Simulation summary

Compound, Symmetry, Method, Remark, Result, lab value
KNiPO4·H2O, No. 31, r²SCAN+U+rVV10, -, volume per atom 10.5 Å^3/atom, -
Y2CI2, No. 164, r²SCAN+D4, -, net magnetic moment μ 0.00 μ_B/atom, -
Mn7Rh3, I41md, DFT (r2SCAN), -, net magnetic moment μ 0.00 μ_B/atom, -
magnesium heptaboride, No. 65, DFT (PBE), -, volume per atom 8.5 Å^3/atom, "MgB7 (Imma): volume 7.95 Å³/atom (293 K, diffraction)"
cupric oxide, No. 84, DFT (r2SCAN), -, volume per atom 10.0 Å^3/atom, CuO (C2/c): volume 10.11 Å³/atom (diffraction)
arsenic trisulfide, No. 8, vdW-DF-cx, -, calculated Eg 0.77 eV, "As2S3 (monoclinic, P21/c): band gap 2.5 eV"
12R-BaFeO3, No. 166, DFT (r2SCAN), the magnetic order is undecided, net magnetic moment μ 0.30 μ_B/atom, "BaFeO3 (cubic perovskite, Pm-3m): saturation moment per atom 0.7 μB (powder, in a saturating field, magnetisation)"
NaAg3O2, No. 72, hybrid DFT (HSE06), -, "calculated smallest direct band-gap energy Eg,dir 1.78 eV", -
TlSrPbTaO6, No. 4, DFT (r2SCAN), -, formation enthalpy -2.23 eV atom⁻¹, -
indium oxyfluoride, No. 70, DFT (r2SCAN), -, theoretical density 6.57 g/cm3; signed distance to the hull of all other phases (positive above) -29 meV/atom; cohesive energy 4.34 eV atom⁻¹, density 6.6 g/cm³
Hf4CoNi, I422, DFT (r2SCAN), -, theoretical density 12.86 g/cm3; signed distance to the hull of all other phases (positive above) 47 meV/atom; cohesive energy 6.06 eV atom⁻¹; electronic density of states at the Fermi level N(EF) 0.63 per eV per atom, -
Ba2SbAs, No. 19, DFT (r2SCAN), -, net magnetic moment μ 0.00 μ_B/atom, -
NaIrSe2, No. 164, r²SCAN+rVV10, -, formation enthalpy -0.73 eV atom⁻¹, -
C15b AuBe5, -, DFT (r2SCAN), -, theoretical density 7.09 g/cm3; cohesive energy 3.83 eV atom⁻¹; electronic density of states at the Fermi level N(EF) 0.15 per eV per atom, -
ThGeO4, I41/a, PBE0, -, net magnetic moment μ 0.00 μ_B/atom, -
Ni7Cu, No. 123, DFT (r2SCAN), -, formation enthalpy 0.03 eV atom⁻¹, -